Simulation summary

## trigonal Te (P3121), -2.4% biaxial strain in the (0001) plane
PET-OMat-S+D3(BJ) (machine-learned potential) results
remark: without LO-TO splitting
top optical phonon: 133 cm-1
observed: unstrained Te (P3221): highest zone-centre phonon = 141 cm⁻¹ (Raman at room temperature)

## titanium orthosilicate (No. 65)
r2SCAN+D3(BJ) results
remark: without LO-TO splitting
top optical phonon: 884 cm-1

## YNi2Si2 (I4/mmm)
DFT (PBEsol) results
remark: without LO-TO splitting
top optical phonon: 400 cm-1

## cubic silver tantalate, constrained to the KTaO<sub>3</sub> lattice
DFT (PBEsol) results
remark: without LO-TO splitting
top optical phonon: 520 cm-1

## Li2O (Fm-3m), -1% biaxial strain in the (111) plane
rigid-ion Morse (force field) results
remark: without LO-TO splitting
top optical phonon: 591 cm-1
observed: unstrained Li2O (antifluorite, Fm-3m): highest zone-centre phonon = 520 cm⁻¹ (powder, Raman spectroscopy)

## HfZrC2 (P4/mmm), -4.5% uniaxial strain along [100], other dimensions held
PET-OMAD-S (machine-learned potential) results
remark: without LO-TO splitting
top optical phonon: 559 cm-1

## CdGaSe2Br (P2/m)
PET-OMat-S (machine-learned potential) results
remark: without LO-TO splitting
top optical phonon: 232 cm-1

## ordered In<sub>0.5</sub>Ga<sub>0.5</sub>As (No. 156), -0.75% (11-20) biaxial strain
DFT (r2SCAN) results
remark: without LO-TO splitting
top optical phonon: 252 cm-1

## ordered RuSi<sub>0.25</sub>Ge<sub>0.75</sub> (No. 146)
PET-OMat-S (machine-learned potential) results
remark: without LO-TO splitting
top optical phonon: 396 cm-1

## InAlSb2 (P-4m2)
DFT (LDA) results
remark: without LO-TO splitting
top optical phonon: 316 cm-1

## silver indium disulfide (No. 140)
DFT (r2SCAN) results
remark: without LO-TO splitting
top optical phonon: 358 cm-1

## Ti<sub>3</sub>AlB<sub>2</sub> (No. 194)
PET-MAD-S 1.6 (machine-learned potential) results
remark: without LO-TO splitting
top optical phonon: 597 cm-1

## ordered LiMg<sub>0.5</sub>Cd<sub>0.5</sub> (No. 225)
DFT (PBE) results
remark: without LO-TO splitting
top optical phonon: 320 cm-1

## ZnTe (F-43m), +1.6% biaxial strain in the (001) plane
bond-order (force field) results
remark: without LO-TO splitting
top optical phonon: 239 cm-1
observed: unstrained ZnTe (F-43m): highest zone-centre phonon = 176.8 cm⁻¹ (inelastic neutron scattering at room temperature)

## ordered K<sub>0.5</sub>Rb<sub>0.5</sub>Au (No. 225), -0.8% (001) biaxial strain
PBEsol+D3 results
remark: without LO-TO splitting
top optical phonon: 125 cm-1

## TlI-type thallium monochloride
DFT (PBE) results
remark: without LO-TO splitting
top optical phonon: 100 cm-1

## Al<sub>2</sub>NP (No. 156)
DFT (r2SCAN) results
remark: without LO-TO splitting
top optical phonon: 665 cm-1

## InAl<sub>2</sub>NP<sub>2</sub> (No. 156)
DFT (PBE) results
remark: without LO-TO splitting
top optical phonon: 513 cm-1

## V<sub>6</sub>PtPd (No. 123)
MACE-MPA-0 (machine-learned potential) results
remark: without LO-TO splitting
top optical phonon: 246 cm-1

## Ca4SbBiO (I4mm)
MACE-MPA-0 (machine-learned potential) results
remark: without LO-TO splitting
top optical phonon: 291 cm-1

## ordered WSe<sub>1.75</sub>Te<sub>0.25</sub> (No. 156), -3.6% (0001) biaxial strain
PBE+D3(BJ) results
remark: without LO-TO splitting
top optical phonon: 312 cm-1

## YGa<sub>2</sub>AlN<sub>4</sub> (No. 111)
PET-OMat-S (machine-learned potential) results
remark: without LO-TO splitting
top optical phonon: 677 cm-1

## Al4P2AsSb (Pmm2), -1% biaxial strain in the (010) plane
DFT (PBEsol) results
remark: without LO-TO splitting
top optical phonon: 410 cm-1

## Cr<sub>6</sub>RuIrN<sub>2</sub> (No. 123)
MACE-MPA-0 (machine-learned potential) results
remark: without LO-TO splitting
top optical phonon: 592 cm-1